Comparing methods with experiment: lattice constant a

cubic Na3SbSe4 (I-43m). Calculations give 7.506 Å with DFT-HSE06, 7.407 Å with DFT-PBEsol and 7.567 Å with DFT-PBE. Measurements give 7.501 Å (diffraction) and 7.48 Å (powder XRD).

YMo2Al4 (I4/mmm). Calculations give 6.719 Å with DFT-r2SCAN. Experiment gives 6.748 Å (YbMo2Al4 type).

SrMnF6 (R-3m). Calculations give 7.113 Å with DFT-r2SCAN, 7.176 Å with DFT-HSE06 and 7.112 Å with DFT-PBEsol. Measurements give 7.02 Å (BaGeF6 type, powder, X-ray diffraction).

YCrO4 (I41/a). Calculations give 5.039 Å with DFT-PBE and 4.984 Å with DFT-PBEsol. In the lab it is 5 Å (synchrotron powder XRD).

CeCuSb2 (P4/nmm). Calculations give 4.331 Å with DFT-PBEsol. Experiment gives 4.337 Å (tetragonal ZrCuSi2-type, single crystal).

defect stannite ZnGa2S4. Calculations give 5.153 Å with DFT-PBEsol, 5.19 Å with DFT-r2SCAN and 5.205 Å with DFT-HSE06. Measurements give 5.297 Å (tetragonal, powder, XRD).

PbAs2O6 (P-31m). Calculations give 4.895 Å with DFT-r2SCAN, 4.881 Å with DFT-HSE06 and 4.925 Å with DFT-PBEsol. In the lab it is 4.87 Å (PbSb2O6 type).

cubic RbZnF3. Calculations give 4.188 Å with DFT-PBE, 4.107 Å with DFT-r2SCAN and 4.105 Å with DFT-PBEsol. Experiment gives 4.122 Å.

ZnBr2 (P42/nmc). Calculations give 3.844 Å with r2SCAN+D3(BJ). In the lab it is 3.87 Å (HgI2 type (C13), tetragonal).

Rb2RhF6 (P-3m1). Calculations give 5.914 Å with DFT-r2SCAN. Experiment gives 5.9 Å (trigonal) and 5.91 Å (trigonal, X-ray diffraction).

LiPtF6 (R-3). Calculations give 5.179 Å with DFT-PBE and 5.053 Å with DFT-PBEsol. Experiment gives 5.024 Å, 5.027 Å (299 K, synchrotron powder XRD) and 4.975 Å (single crystal, 100 K, single-crystal X-ray diffraction).

NaTmS2 (R-3m). Calculations give 3.908 Å with DFT-PBEsol. In the lab it is 3.916 Å (diffraction).

LiCuO (I4/mmm). Calculations give 8.351 Å with DFT-PBEsol, 8.393 Å with DFT-r2SCAN and 8.512 Å with DFT-PBE. In the lab it is 8.514 Å (diffraction).

K2IrBr6 (Fm-3m). Calculations give 10.3 Å with DFT-r2SCAN. Experiment gives 10.267 Å (200 K, neutron powder diffraction), 10.293 Å (270 K, synchrotron powder XRD) and 10.283 Å (single crystal, 250 K, single-crystal X-ray diffraction).

CeAgAs2 (P4/nmm). Calculations give 4.034 Å with DFT-PBEsol. Experiment gives 4.078 Å (diffraction) and 4.085 Å (Guinier powder XRD).

palmierite (K2PbS2O8). Calculations give 5.544 Å with DFT-HSE06. Measurements give 5.49 Å (trigonal).